| formula | symmetry | system | measured | functional | remark | result |
|---|---|---|---|---|---|---|
| Co4Pd4Ni | I4/mmm | - | - | GGA-PBEsol | - | density 10.65 g/cm³; mean nearest-neighbour distance 2.496 Å; a 7.889 Å; c 3.608 Å; mean distance between the cobalt site and the 12 closest atoms 2.575 Å |
| In3Te2 | R-3m | at 2 GPa | - | TASK | - | mean density of states in a window of roughly ±0.2 eV centred on EF 0.271 states/eV per atom |
| PbB2S4 | I422 | - | - | GGA-PBEsol | - | volume 19 A^3/atom |
| FeCo2Ni2 | R3m | under biaxial strain of +0.75% in the (0001) plane | - | r2SCAN meta-GGA | - | mean density of states in a window of roughly ±0.2 eV centred on EF 1.004 states/eV per atom; spin polarization around the Fermi energy -74.15 %; highest spin moment of any atom 2.787 μ_B |
| H4CdO2F2 | C2/m | - | - | BEEF-vdW | - | computed band-gap energy 3.8 eV |
| ZrWCoSi2 | I-4m2 | +3% biaxial strain in the (001) plane | - | PBEsol+SOC | - | net spin moment 0.2 Bohr magnetons per atom |
| PbCa2NP | P4/mmm | - | - | PBEsol+D3(BJ) | - | volume 20 A^3/atom |
| CoNi3 | I4/mmm | - | - | GGA-PBEsol | - | mean density of states in a window of roughly ±0.2 eV centred on EF 1.339 states/eV per atom; spin polarization around the Fermi energy -76.04 %; Hill-averaged shear modulus GH 115.9 GPa; Young's modulus E in the Hill approximation 298.2 GPa; elastic stiffness constant C11 328.1 GPa; elastic stiffness constant C12 185.5 GPa |
| C22H18N2O2S4 | P21/c | - | - | PET-OMAD-S+D3(BJ) (machine-learned potential) | doubtful: it relaxed to a cell whose proportions differ from the given one's by over 8%; without LO-TO splitting | highest phonon wavenumber at q = 0 (without LO–TO splitting) 3100 cm⁻¹ |
| MgVO3 | Cmcm | - | - | MACE-MPA-0 (machine-learned potential) | - | bulk modulus K 102 GPa |
| CaAl2Sb | P4/mmm | - | - | HSE06 hybrid DFT | - | computed band-gap energy 0.0 eV |
| BaZn2O3 | Immm | - | - | GGA-PBEsol | without LO-TO splitting | highest phonon wavenumber at q = 0 (without LO–TO splitting) 550 cm⁻¹ |
| Ga6Al2Se5S3 | P3m1 | under biaxial strain of +3% in the (0001) plane | - | r2SCAN+D3(BJ) | - | harmonic mean of the directional hole effective masses 0.491 m_0; strain energy per atom 16.13 meV atom⁻¹; average in-plane stress (tensile positive) 3.588 GPa |
| Cu2CaGeS2Se2 | C2 | - | - | MACE-MPA-0 (machine-learned potential) | - | ΔHf -0.7 eV/atom |
| HfTiP | P-62m | - | - | PET-MAD-S 1.6 (machine-learned potential) | - | bulk modulus K 140 GPa |
| TiB (titanium monoboride) | Pnma | under biaxial strain of -2.4% in the (010) plane | unstrained TiB (Pnma): band gap 0 eV (a metal, no gap) | HSE06 hybrid DFT | - | computed band-gap energy 0.0 eV |
| C10H16N2S2 | P-1 | at 1 GPa | - | DD-RSH-CAM | - | computed band-gap energy 4.8 eV |
| CaCu6Si2 | P4/mmm | - | - | r2SCAN meta-GGA | - | mean density of states in a window of roughly ±0.2 eV centred on EF 0.269 states/eV per atom |
| Pd2Ni2Al | I4/mmm | - | - | GGA-PBEsol | - | net spin moment 0.2 Bohr magnetons per atom |
| beta1-Cu3Al | Fm-3m | +0.75% biaxial strain in the (110) plane | - | EAM (force field) | - | volume 11 A^3/atom |
| LaGe (lanthanum monogermanide) | P63/mmc | hexagonal wurtzite as starting point | LaGe (Cmcm): volume 26.46 Å³/atom (diffraction) | PET-MAD-S 1.6 (machine-learned potential) | - | volume 37 A^3/atom |
| As4Te3S3 | Cm | -1.2% biaxial strain in the (001) plane | - | HSE06+D3 | doubtful | electron effective mass 0.27 m_0 |
| Ga4N2AsSb | Pmm2 | - | - | PET-OMAD-S (machine-learned potential) | without LO-TO splitting | highest phonon wavenumber at q = 0 (without LO–TO splitting) 606 cm⁻¹ |
| MnFe3Si4 | R3 | under biaxial strain of +1.6% in the (0001) plane | - | r2SCAN meta-GGA | - | net spin moment 0.6 Bohr magnetons per atom |
| GaAl3P2Sb2 | Amm2 | uniaxially strained by -1% along [001] | - | HSE06 hybrid DFT | - | computed band-gap energy 1.1 eV |
| Mn2Fe2Pd3 | Imm2 | - | - | GGA-PBEsol | doubtful | net spin moment 0.1 Bohr magnetons per atom |
| Ti3Ru2Ir | I4/mmm | - | - | vdW-DF-cx | - | mean density of states in a window of roughly ±0.4 eV centred on EF 0.936 states/eV per atom |
| Co2RuNi2Al5 | P4mm | uniaxially strained by -3% along [001] | - | GGA-PBEsol | - | a 2.937 Å; c 13.60 Å; density 6.670 g/cm³; mean nearest-neighbour distance 2.471 Å; shortest Ru–neighbor distance in the first coordination shell 2.503 Å; longest Ru–neighbour distance in the first coordination sphere 2.521 Å |
| Zr2Sn3S4Se6 | P3m1 | - | - | HSE06+D3(BJ) | - | computed direct band gap 1.558 eV |
| PtSSe | P3m1 | at 6 GPa | - | r2SCAN+D3(BJ) | - | volume 18 A^3/atom |
| Y4AsSb3 | Cmmm | - | - | MACE-MPA-0 (machine-learned potential) | - | ΔHf -1.2 eV/atom |
| CoCu2Pt2Pd4 | Imm2 | - | - | PET-OMat-S (machine-learned potential) | - | Hill-averaged shear modulus GH 61.12 GPa; Young's modulus E in the Hill approximation 164.0 GPa; Poisson's ratio (Voigt–Reuss–Hill average) 0.342; vL (polycrystal) 4.430 km s⁻¹; transverse elastic wave velocity in the polycrystal 2.173 km s⁻¹; elastic Debye temperature θD 299.4 K |